| crystal | symmetry | system | functional | remark | result | experimental value |
|---|---|---|---|---|---|---|
| Se2S | P1 | - | r2SCAN+rVV10 | - | electron effective mass m* 0.38 m₀ | - |
| tetragonal Y₂CuO₄ | No. 139 | - | r²SCAN | - | atomic volume 12.3 A^3/atom | - |
| monoclinic C₆H₄S₄ | No. 14 | 6 GPa | rVV10 | without LO-TO splitting | highest Γ-point phonon frequency 3181 cm⁻¹ | - |
| cubic Ni₄AgSe₈ | No. 216 | uniaxially strained by +2.4% along [111], zero transverse strain | PBEsol | - | DOS within ~0.4 eV of E_F 0.597 states/eV per atom; strain energy E_s 3.169 meV atom⁻¹; uniaxial stress (tension positive) 2.070 GPa | - |
| Ti2PdRh5 | I4/mmm | - | PET-OMAD-S (machine-learned potential) | - | ΔH_f -0.64 eV per atom | - |
| tetragonal SrAu₂Zn₂ | No. 129 | - | HISS+SOC | - | calculated band gap 0.00 eV | - |
| orthorhombic Cd₃MgS₂Te₂ | No. 25 | (100)-plane biaxial strain: -1.6% | PBEsol | - | calculated band gap 0.73 eV | - |
| tetragonal CuPbOS | No. 129 | - | HSE06 | doubtful: it includes the strain energy of another functional's geometry | ΔH_f -0.34 eV per atom | - |
| orthorhombic Au₇Cu | No. 69 | - | r2SCAN+rVV10 | - | DOS within ~0.2 eV of E_F 0.263 states/eV per atom | - |
| orthorhombic YCrO₃ | - | +0.8% [100] uniaxial strain | r²SCAN | not the ground state | lattice constant a 5.592 angstrom; cell length b 7.539 angstrom; lattice constant c 5.228 angstrom; calculated density 5.693 g cm⁻³; ⟨d_NN⟩ 2.037 angstrom; minimum first-shell coordination distance d_min of Y 2.230 angstrom | YCrO3 (orthorhombic perovskite, Pnma): a = 7.533, b = 5.521, c = 5.242 Å (321 K, Pmnb setting, time-of-flight neutron powder diffraction, on the paper's own axes); unstrained YCrO3 (Pnma): density 5780 kg/m³ |
| CaIrFeP2 | I-4m2 | - | LDA | - | ΔH_f -0.95 eV per atom | - |
| orthorhombic La₃TiO₄Cl₅ | No. 62 | (100)-plane biaxial strain: -2% | HSE06 | - | lattice constant a 17.23 angstrom; cell length b 3.974 angstrom; lattice constant c 14.46 angstrom; calculated density 4.733 g cm⁻³; ⟨d_NN⟩ 2.405 angstrom; minimum first-shell coordination distance d_min of La 2.239 angstrom | La3TiO4Cl5 (Pnma): a = 16.76, b = 4.099, c = 14.634 Å (single crystal, single-crystal structure determination, on the paper's own axes) |
| rhombohedral Pb₄Zn₃Te₇ | No. 160 | - | rMS-RPBEl | - | DOS within ~0.4 eV of E_F 0.186 states/eV per atom | - |
| tetragonal MnIr₇ | No. 139 | - | HSE06 | doubtful: it includes the strain energy of another functional's geometry | ΔH_f -0.13 eV per atom | - |
| rhombohedral Li₂MgBeN₂ | No. 160 | - | HSEsol | - | calculated smallest direct gap 4.158 eV; direction-averaged hole mass m_h (harmonic mean) 0.737 m₀ | - |
| cubic Ni₂CoSn | No. 216 | - | AM05 | - | net magnetization 0.00 μ_B/atom | - |